First-principles data

wurtzite CdTe in P63mc, #186
functional: DFT (PBEsol)
volume: 34.2 Å³/atom
observed: CdTe (F-43m): volume 34.01 Å³/atom (diffraction)

HfGeO4 in Pmn21, #31
functional: DFT (PBEsol)
energy of formation: -2.55 eV/atom

V2WMoS8 in P-6m2, #187
functional: rev-vdW-DF2
energy of formation: -1.02 eV/atom

AlInO3 in R3c, #161
functional: DFT (PBEsol)
hole mass (harmonic mean over directions): 2.738 m_e

Mn2HfTiO6 in R3
functional: HSE06 hybrid DFT
calculated smallest direct gap: 2.757 eV
largest spin moment on one atom: 4.462 μB

CdS in P63/mmc, #194
functional: DFT (PBEsol)
volume: 20.1 Å³/atom
observed: CdS (F-43m): volume 24.81 Å³/atom (diffraction)

SnSiO4 in Cmmm, #65, -1.5% biaxial strain in the (001) plane
functional: SevenNet-0+D3(BJ) (machine-learned potential)
energy relative to the unstrained cell: 5.816 meV/atom
mean in-plane stress, positive in tension: -6.245 GPa

SrCa2F6 in P-3m1, #164
functional: DFT (PBEsol)
lattice constant a: 3.921 Å
lattice constant c: 9.566 Å
density: 3.674 g/cm³
mean distance to the nearest neighbour: 2.349 Å
shortest distance from F to its first shell of neighbours: 2.310 Å
longest distance from F to its first shell of neighbours: 2.774 Å

chalcopyrite LiInSe2 in I-42d
functional: DFT (PBEsol)
density: 4.479 g/cm³
mean distance to the nearest neighbour: 2.551 Å
lattice constant a: 5.964 Å
lattice constant c: 11.66 Å
mean distance from the Li site to its 4 nearest neighbours: 2.538 Å
observed: a = 5.807, c = 11.81 Å (powder); LiInSe2 (orthorhombic, Pna21): density 4.47 g/cm³

La4CuAlO8 in C2/m, #12, +1.2% biaxial strain in the (010) plane
functional: DFT (PBEsol)
longest distance from Al to its first shell of neighbours: 1.833 Å
strain normal to the (010) plane: -1.016 %

Tl2InGaSe4 in I-42m, +4.5% uniaxial strain along [001], other dimensions held
functional: DFT (PBE)
mean distance to the nearest neighbour: 2.766 Å
shortest distance from Se to its first shell of neighbours: 2.492 Å
longest distance from Se to its first shell of neighbours: 2.675 Å

Nb3VC2 in P3m1, #156, +3% shear strain between [1-100] and [11-20]
functional: DFT (PBE)
energy relative to the unstrained cell: 4.732 meV/atom
shear stress: 3.785 GPa

ZrO2 in P42/nmc, #137
functional: DFT (PBEsol)
remark: without LO-TO splitting
top optical phonon: 641 cm-1
observed: highest zone-centre phonon 648 cm⁻¹ (tetragonal, powder, Raman spectroscopy)

MoVSe4 in P-6m2
functional: HSE06 hybrid DFT
net moment: 0.17 μB/atom

high-temperature tetragonal NbPO5
functional: PET-OMAD-S (machine-learned potential)
volume: 12.1 Å³/atom
observed: NbPO5 (P4/n): volume 11.97 Å³/atom (diffraction)

InGaAlN3 in Cm, #8, +2.4% biaxial strain in the (010) plane, other dimensions held
functional: HSE06@PBE
calculated band gap: 1.87 eV